Q: What does DFT (PBEsol) give for the (100) surface of orthorhombic YNiGe3 (Cmmm, no. 65) (film thickness 4.0 Å)?
A: The work function is 4.41 eV.

Task: estimate the hybrid DFT (HSE06) result for a Sc substitutional on Hf in rhombohedral Hf2Mn3Ga (R-3m, no. 166) (substituted fraction x = 1/8).
Answer: substitution energy 0.21 eV

Q: What does DFT (PBEsol) give for tetragonal ordered Mg1.5Zn0.5In (P4/mmm, no. 123)?
A: The density of states within about 0.2 eV of the Fermi level is 0.398 states/eV per atom, the shear modulus (Hill average) is 18.84 GPa, the Young's modulus (Hill average) is 49.99 GPa, the elastic constant C11 is 79.23 GPa, the elastic constant C12 is 29.98 GPa and the elastic constant C13 is 35.16 GPa.

Q: What does DFT (PBEsol) give for a (10-10)-oriented slab of Sc2InN (thickness t ≈ 14 Å (ordered-cell indices), Tl substitution at the outermost In sites)?
A: The density of states within about 0.2 eV of the Fermi level is 0.693 states/eV per atom.

Q: What does hybrid DFT (HSE06) give for a Pd substitutional on Ca (site 1 of 2) in monoclinic Ca3V2O8 (C2/m, no. 12) (substituted fraction x = 1/12)?
A: The lattice constant a is 10.03 Å, the lattice constant b is 5.522 Å, the lattice constant c is 6.673 Å and the change in volume per atom is -0.412 %.

Task: estimate the hybrid DFT (HSE06) result for monoclinic Sc6SeS5 (C2/m, no. 12).
Answer: theoretical band gap 0.00 eV

Task: estimate the DFT (PBEsol) result for tetragonal Ta2Pt (I4/mcm, no. 140).
Answer: bulk modulus 255 GPa

Task: estimate the hybrid DFT (HSE06) result for the (100) surface of AgCuHgSiS4 (I-4) (13.8 Å film).
Answer: work function 5.84 eV

Q: What does DFT (r2SCAN) give for the (100) surface of CdHg2Zn2Se5 (Imm2) (4.2 Å film)?
A: The surface energy is 0.24 J/m².

Task: estimate the DFT (PBEsol) result for a Pb substitutional on Sc in a sheet of ScPS4 (substituted fraction x = 1/6).
Answer: substitution energy 4.73 eV

Q: What does DFT (r2SCAN) give for monoclinic SnGe3STe3 (Pm, no. 6)?
A: The lattice constant a is 4.488 Å, the lattice constant b is 8.284 Å and the lattice constant c is 6.060 Å.

Q: What does DFT (r2SCAN) give for the (001) surface of tetragonal ZrTiGe (I4/mmm, no. 139) (film thickness 14.8 Å)?
A: The mean distance to the nearest neighbour is 2.731 Å, the distance between the film's outermost nuclei is 12.36 Å and the shortest distance between two atoms is 2.695 Å.

Q: What does hybrid DFT (HSE06) give for a Tc substitutional on Mn in monoclinic Rb2NaMnO4 (P21/m, no. 11) (substituted fraction x = 1/4)?
A: The theoretical gap between filled and empty levels is 2.159 eV and the largest spin moment on one atom is 1.637 μB.

Task: estimate the BLYP result for orthorhombic CuInS2 (Pnma, no. 62) (remark: doubtful: it includes the strain energy of another functional's geometry).
Answer: formation energy -0.37 eV per atom
Experiment gives CuInS2 (I-42d) a formation enthalpy of -222 kJ/mol (give or take 0.034, from 902 to 1,110 K, by Knudsen-cell mass spectrometry).

Task: estimate the SOGGA result for V3Ni (Pm-3n).
Answer: theoretical band gap 0.00 eV
Experiment gives it a band gap of 0 eV (A15, a metal, no gap).

Task: estimate the optPBE-vdW result for Mg2CdZnO4 (Cm).
Answer: theoretical smallest direct gap 1.334 eV